DFT results

orthorhombic NaH3Si2O6 in #43 by DFT-PBEsol -> mean clamped-ion dielectric constant 2.403, orientationally averaged refractive index in the long-wavelength limit 1.550; vs expt.: refractive index = 1.507 (at 589 nm, middle principal value)